Within r2SCAN, Cd₃BiO₆ (R-3) is found to have a shear modulus G of 34 GPa and a Young's modulus of elasticity of 94 GPa.
Zr₂PS₂ (R-3m) was studied in r2SCAN, where its magnetization M equals 0.0 Bohr magnetons per atom.
Within r2SCAN+rVV10, pyrochlore Hg₂Sb₂O₇ is found to have a bulk modulus B_0 of 183 GPa.
a (101)-oriented tetragonal MoSrO₄ surface was studied in r2SCAN, where its surface energy γ equals 0.7 J/m².
Within r2SCAN, Ir₄Pr₃Si₄ (Immm) is found to have a D_calc of 10.25 g cm⁻³, a formation energy ΔE_cp relative to the most competing phases of 22 meV per atom and a total DOS at the Fermi energy of 0.54 per eV per atom.
a (001)-oriented AlNi₂Ca surface (Pmma) (spin-unpolarized) was studied in r2SCAN, where its work function Φ equals 3.4 eV.
Within r2SCAN+rVV10, La4ZnTe3 (Pm-3m) is found to have a bulk modulus B_0 of 57 GPa.
TlSbP₂S₆ (P2₁) was studied in r2SCAN+rVV10, where its shear modulus G equals 11 GPa and its Young's modulus of elasticity equals 28 GPa.
triclinic TaBiO₄ was studied in HSE06, where its computed bandgap energy equals 4.2 eV. When it is measured, the band gap is 3.06 eV (powder, UV-vis diffuse reflectance).
A Li-on-Be substitution in ordered BeTe₀.₆Se₀.₄ (C2) was studied in r2SCAN, against HSE06's band edges, where its acceptor transition level of the dopant relative to the valence-band maximum equals 0.38 eV and its deepest defect transition level, from the nearer of the VBM and CBM equals 0.38 eV.
Within r2SCAN+rVV10, Ca₃AsN (Pm-3m) is found to have a shear modulus G of 58.3 GPa and a Young's modulus of elasticity of 136 GPa.
ZnCu₂GeSeS₃ (Cm) was studied in r2SCAN+rVV10, where its cell volume per atom equals 19 Å^3/atom.
RhBa₁₂Na₁₅As₁₆ (P1) was studied in r2SCAN+rVV10, where its shear modulus G equals 24 GPa and its Young's modulus of elasticity equals 60 GPa.
Within r2SCAN, IrRh₂₄Co₂₃As₂₄ (Pm) is found to have a shear modulus G of 60 GPa and a Young's modulus of elasticity of 164 GPa.
Within r2SCAN, a (151)-oriented Zn₅Mo surface (Cmmm) is found to have a surface energy γ of 1.3 J/m².
BaInBi (Pnma) was studied in r2SCAN+rVV10, where its ΔH_f equals -0.8 eV atom⁻¹.
Within an estimate of Ce³⁺'s light (r2SCAN+U ΔSCF and a learned potential's force constants), langasite-type Zn₃La₃Ge₂SbO₁₄ is found to have an estimated ΔE_Stokes(Ce³⁺) of 0.45 eV and an est. emission FWHM per band (Ce³⁺ doublet, 300 K) of 282 meV.
Within r2SCAN, the (101) surface of TaNbO4 (I41) (remark: may be polar) is found to have a surface energy γ of 1.2 J/m².
Within r2SCAN, SmOF (R-3m) is found to have a ΔH_f of -4.2 eV atom⁻¹.
a (111)-oriented SnPd₂BaSb surface (P2₁/m) was studied in r2SCAN, where its surface energy γ equals 0.8 J/m².
Within PBEsol, the (10-12) surface of La5CuBi3 (P63/mcm) is found to have a work function Φ of 3.2 eV.
CoMg₃Sc₂ (P4/mmm) was studied in r2SCAN, where its magnetization M equals 0.0 Bohr magnetons per atom.
ordered Hf₀.₂₅Zr₀.₇₅ (P6₃/mmc) was studied in r2SCAN, where its elongation of the crystal's equilibrium form equals 1.06, its flatness of the minimum-surface-energy crystal shape equals 1, its largest {hkl} Wulff area fraction equals 44 %, its Wulff-averaged surface energy equals 1.85 J/m², its nanoparticle formation energy (size 5 nm) equals 0.341 eV atom⁻¹ and its sphericity of the equilibrium crystal shape equals 0.97.
Within r2SCAN, GaGd₃O₆ (Cmc2₁) is found to have a cell volume per atom of 14 Å^3/atom. Measurements on it find a volume of 13.89 Å³/atom (diffraction).
Ho₅BTe₄ (C2/m) was studied in r2SCAN, where its D_calc equals 8.33 g cm⁻³, its formation energy ΔE_cp relative to the most competing phases equals 3 meV per atom and its total DOS at the Fermi energy equals 0.34 per eV per atom.
Rh₇InBa₈F₄₀ (P-1) was studied in r2SCAN, where its shear modulus G equals 28 GPa and its Young's modulus of elasticity equals 72 GPa.
Within HSE06, half-Heusler SnNiZr is found to have a computed E_g (direct) of 1.23 eV and a computed E_g (with SOC) of 0.59 eV. In the lab, it shows a smallest direct gap of 1.0 eV (half-Heusler, single crystal, optical reflectivity with Kramers-Kronig analysis) and a band gap of 0.66 eV (half-Heusler, single crystal, ARPES).
Within r2SCAN+rVV10, BiIn₂Ba (Cmcm) is found to have a D_calc of 7.06 g cm⁻³, a formation energy ΔE_cp relative to the most competing phases of 50 meV per atom, a cohesive energy (E_coh) of 3.10 eV atom⁻¹ and a total DOS at the Fermi energy of 0.39 per eV per atom.
AlIr₂Y₂ (Immm) was studied in r2SCAN, where its shear modulus G equals 44 GPa and its Young's modulus of elasticity equals 119 GPa.
Within r2SCAN, Fe5Al3 (Im-3m) is found to have a magnetization M of 1.5 Bohr magnetons per atom.
Within HSE06, ordered In₁.₅Ga₀.₅O₃ (R-3) is found to have a cell volume per atom of 12 Å^3/atom.
Within the study of adsorption in HSE06+D4 (starting from r2SCAN+rVV10's structures), a (010)-oriented Al₂Te₂Se surface (Cc) (slab: large) is found to have a CO adsorption energy (HSE06+D4) of -0.67 eV.